Calculated properties

| crystal | space group | system | functional | remark | result | measured |
|---|---|---|---|---|---|---|
| GaAu<sub>2</sub>Cd | P6<sub>3</sub>/mmc, hexagonal | - | SevenNet-l3i5 (machine-learned potential) | - | polycrystalline shear modulus in the Voigt-Reuss-Hill approximation 11.13 GPa; Hill-averaged Young's modulus 32.01 GPa; elastic stiffness c11 114.3 GPa; elastic stiffness c12 92.18 GPa; elastic stiffness c13 76.18 GPa; elastic stiffness c33 86.44 GPa | - |
| Al<sub>4</sub>FeLa | Pmma, orthorhombic | - | HSE06 | - | N(E) within ~0.4 eV of E<sub>F</sub> 0.373 states/eV per atom | - |
| Al<sub>4</sub>Ni<sub>2</sub>CoTa | P4/mmm, tetragonal | - | MS-PBEl | - | N(E) within ~0.2 eV of E<sub>F</sub> 0.372 states/eV per atom; spin polarization near E<sub>F</sub> -5.72 %; largest on-site spin moment 1.145 μB | - |
| GaNi<sub>5</sub>P | P4/mmm, tetragonal | under biaxial strain of +1.6% in the (100) plane, other dimensions fixed | HSE06 | - | N(E) within ~0.2 eV of E<sub>F</sub> 0.103 states/eV per atom; strain energy 7.796 meV atom⁻¹; direction-averaged in-plane stress σ<sub>ip</sub> (positive for tension) 6.598 GPa | - |
| C<sub>22</sub>H<sub>12</sub>N<sub>2</sub>O<sub>2</sub>S | P-1, triclinic | at p = 2 GPa | PET-OMat-S+D3(BJ) (machine-learned potential) | - | cell volume per atom 9 Å3/atom | C22H12N2O2S (P-1) at ambient pressure: volume 10.21 Å³/atom (173 K, diffraction) |
| 2H-TaS<sub>2</sub> | - | uniaxial strain ∥ [1-100]: +1.2% | r²SCAN+D3(BJ) | - | cell volume per atom 19 Å3/atom | unstrained TaS2 (P63/mmc): volume 19.18 Å³/atom (diffraction) |
| Ga<sub>2</sub>Ti | Cmmm, orthorhombic | uniaxial strain ∥ [010]: +1.2% | PBEsol | - | N(E) within ~0.2 eV of E<sub>F</sub> 0.419 states/eV per atom; strain energy 0.925 meV atom⁻¹; uniaxial tensile stress (negative in compression) 2.002 GPa | - |
| Ti8C2N3 | C2/m | at 3 GPa | v2-sregTM | - | calculated band-gap energy 0.0 eV | - |
| Cr2InC | R3m | - | r²SCAN+rVV10 | - | N(E) within ~0.2 eV of E<sub>F</sub> 0.809 states/eV per atom; avg. Fermi velocity v<sub>F</sub> 2.612 10⁵ m/s | - |
| Zn<sub>3</sub>HgBe<sub>3</sub>S<sub>7</sub> | R3m, rhombohedral | - | HSE06 | - | heat of formation -0.9 eV/atom | - |
| CuZn2P2O8 | P-1 | - | HSE06 | - | magnetic moment per atom 0.1 Bohr magnetons per atom | - |
| D022 Pt<sub>3</sub>V | - | - | OFR2 | - | N(E) within ~0.2 eV of E<sub>F</sub> 0.839 states/eV per atom; avg. Fermi velocity v<sub>F</sub> 3.514 10⁵ m/s; spin polarization near E<sub>F</sub> 36.49 %; largest on-site spin moment 0.957 μB | Pt3V (phase not stated): ordered moment 1 μB (for V, 1.7 K, atomically ordered) |
| C<sub>15</sub>H<sub>7</sub>Cl<sub>2</sub>N<sub>4</sub>O<sub>2</sub> | P2<sub>1</sub>/c, monoclinic | at p = 2 GPa | r²SCAN+D3(BJ) | - | cell volume per atom 10 Å3/atom | C15H7Cl2N4O2 (P21/c) at ambient pressure: volume 11.85 Å³/atom (293 K, diffraction) |
| TiWO4 | C2/m | on the lattice of TiVO4 | HSE06 | - | calculated band-gap energy 0.0 eV | - |
| Pd<sub>7</sub>Ta | Fm-3m, cubic | - | EAM (force field) | without LO-TO splitting | highest-frequency Γ mode without LO–TO splitting 209 cm-1 | - |
| Cd<sub>2</sub>ZnFe<sub>3</sub> | P4/mmm, tetragonal | - | r2SCAN | - | heat of formation 0.2 eV/atom | - |